Computed values

ordered WReS2.5Te1.5 in P3m1, +1% biaxial strain parallel to (0001) | SCAN+rVV10 | volume per atom: 20.2 Å3/atom
YbPt5 in P6/mmm | PBEsol | formation energy: -0.59 eV per atom
Te2 V1 in P63mc, +2.25% biaxial strain parallel to (0001) | BEEF-vdW | average DOS within approximately ±0.2 eV of the Fermi level: 0.882 states/eV per atom | spin polarisation of the electronic states near the Fermi level: 78.47 % | maximum local spin moment: 1.419 μ_B | energy difference ΔE with respect to the unstrained lattice: 5.601 meV/atom | direction-averaged in-plane stress σip (positive for tension): 1.245 GPa
Cd1 Pb3 S4 in P-43m | HSE06 | computed lowest direct band-gap energy E_dir: 1.925 eV | 50th-percentile optical transition energy: 5.148 eV
C1 O2 in P42/mnm, at 6 GPa | SevenNet-0+D3(BJ) (machine-learned potential) | lowest optical phonon frequency at Γ (imaginary shown as negative): 144.2 cm⁻¹
ordered Al0.8Ga0.2P0.6As0.4 in Cm | GFN1-xTB (tight binding) | modulus of rigidity (Hill average): 34.72 GPa | Young's modulus (Voigt–Reuss–Hill average): 88.86 GPa | Voigt-Reuss-Hill Poisson ratio ν_VRH: 0.280 | empirically estimated Vickers hardness: 5.243 GPa | aggregate compressional wave velocity VP: 5.948 km/s | aggregate shear-wave velocity VS: 3.290 km/s
ordered Ba0.5Ca0.5Mn2Bi2 in Pm | WC (remark: not the ground state) | computed band-gap energy: 0.00 eV
In11 Ta5 in P4mm | mBEEF | average DOS within approximately ±0.4 eV of the Fermi level: 0.514 states/eV per atom
ordered Li2Sn0.5Si0.5S3 in P1, +1.5% axial strain in the [100] direction | PBEsol | energy at which optical absorption first reaches 10 per micrometre: 2.715 eV | R(589 nm): 19.50 % | 589 nm refractive index: 2.582 | absorption index k at 589 nm: 0.000 | 193 nm refractive index: 2.270 | absorption index k at 193 nm: 1.496
SnTe3 in P4/mmm | revTPSS | formation energy: -0.10 eV per atom
Ti2SnS4Te2 in Cm | r²SCAN | average DOS within approximately ±0.2 eV of the Fermi level: 0.245 states/eV per atom
In1 Ni2 Pd1 in P4/mmm | PBEsol+SOC | magnetic moment per atom: 0.15 μB/atom
B35 FeGe | BEEF-vdW | volume per atom: 14.5 Å3/atom; vs lab value: FeGe (P213): volume = 12.89 Å³/atom (diffraction)
SmNiRuGe2 in I-4m2, at 3 GPa | PBEsol | (V − V0)/V0: -2.396 %
HfZrSi4C6 in Cm, +2% biaxial strain in the (001) plane | M06-SX | computed band-gap energy: 1.37 eV
Al2 Bi1 Ga3 P4 in R3m | HSE06 | computed band-gap energy: 0.00 eV
Ti4PtNiAl6 in Imm2, +1% biaxial strain in the (001) plane | LDA | average DOS within approximately ±0.4 eV of the Fermi level: 0.740 states/eV per atom
Nb6MnMg in Pm-3, -2.4% uniaxial strain along [111] | OFR2 | energy difference ΔE with respect to the unstrained lattice: 2.571 meV/atom | σ_uniaxial (tensile > 0): -1.980 GPa
Ga2Al4N3P3 in Cm, +1% biaxial strain in the (100) plane | HSE06 | longest center-to-vertex distance in the Al coordination polyhedron: 2.017 Å | out-of-plane strain ε⊥ for the (100) orientation: -0.672 %
CdGa2 in I4/mmm | SevenNet-l3i5 (machine-learned potential) | C11: 39.19 GPa | C12: 51.80 GPa | C13: 44.42 GPa | C33: 51.03 GPa | C44: -0.89 GPa
Cd2Zn2STe3 in R3m | HSE06 | formation energy: -0.58 eV per atom
Ag1 Au1 N2 O6 in P2, at 4 GPa | PBEsol | conduction-band effective mass: 1.59 mₑ
Al2 Ba2 O5 in P4/mmm, at 10 GPa | MACE-MPA-0 (machine-learned potential) | volume per atom: 12.9 Å3/atom
Al7 Ti3 in C2/m, -3.6% biaxial strain parallel to (001) | PET-OMAD-S (machine-learned potential) | volume per atom: 14.7 Å3/atom